compound  space group  system  method  remark  result  observed
Mg2SnZnO4  P2/m  -  PBEsol  without LO-TO splitting  top optical phonon 520 cm-1  -
sodium octafluorotantalate (Na3TaF8)  C2/c  under 8 GPa pressure  LDA  -  volume 10.4 Å³/atom  Na3TaF8 (C2/c) at ambient pressure: volume 12.42 Å³/atom (diffraction)
alpha-cristobalite germania  P41212  -  rev-vdW-DF2  -  lowest optical phonon at the zone centre (negative if imaginary) 88.31 cm⁻¹  -
Cd3Hg2SSe4  R3m  -1% uniaxial strain along [0001]  PET-MAD-S 1.6 (machine-learned potential)  -  energy relative to the unstrained cell 0.554 meV/atom; uniaxial stress, positive in tension -0.596 GPa  -
ordered SrCd0.5Zn0.5OS  P3m1  -  rVV10  -  energy of formation -1.93 eV/atom  -
A15 V3Ge  Pm-3n  uniaxial strain ε = +1.5% along [110]  r2SCAN  -  volume 13.3 Å³/atom  unstrained V3Ge (Pm-3n): volume 13.55 Å³/atom (diffraction)
NbCo2Pb  Fm-3m  -  SCAN  -  density of states within about 0.2 eV of the Fermi level 0.330 states/eV per atom; mean Fermi velocity 3.512 10⁵ m/s; spin polarisation near the Fermi level 91.31 %; largest spin moment on one atom 1.459 μB  -
rutile vanadium dioxide  -  uniaxial strain ε = -2.25% along [110]  PBEsol  -  calculated band gap 0.00 eV  unstrained VO2 (P21/c): band gap 0.6 eV (298 K)
ZnGaSiN3  Cc  -  DD-r2SCANH  -  calculated band gap 4.78 eV  -
ScAl2  P6/mmm  -  LDA  -  calculated band gap 0.00 eV  ScAl2 (C15 (Cu2Mg type), Fd-3m): band gap 0 eV (a metal, no gap)
Hf2ZrVN4  Pmmm  in the unit cell of Hf2ZrTiN4  HSE06  -  net moment 0.26 μB/atom  -
LiAgCrO4  I-4  +3.6% axial strain along [001] at fixed cross-section  GW (G0W0@HSE06)  -  onset of strong absorption (10 per μm) 4.895 eV; reflectance at 589 nm 10.27 %; refractive index at 589 nm 1.943; extinction coefficient at 589 nm 0.000; refractive index at 193 nm 1.847; extinction coefficient at 193 nm 0.515  -
Pd2FeCo  Imm2  in the unit cell of Mn2FeCo  LDA  -  density of states within about 0.2 eV of the Fermi level 1.222 states/eV per atom; mean Fermi velocity 2.245 10⁵ m/s; spin polarisation near the Fermi level -25.76 %; largest spin moment on one atom 2.215 μB; magnetocrystalline anisotropy (positive for an easy axis) -0.125 meV/atom; magnetocrystalline anisotropy per volume (positive for an easy axis) -1.943 MJ/m³  -
ordered Zr1.5Ti0.5VGe2  Amm2  -  r2SCAN  -  volume 17.1 Å³/atom  -
B2 InY  Pm-3m  -  r2SCAN  -  elastic constant C44 47.86 GPa; Poisson's ratio (Hill average) 0.335  -
K4TlInCl6  C2/m  (010) in-plane biaxial strain of +1.5%, no out-of-plane cell relaxation  PET-OMAD-S (machine-learned potential)  -  energy relative to the unstrained cell 1.882 meV/atom; mean in-plane stress, positive in tension 0.631 GPa  -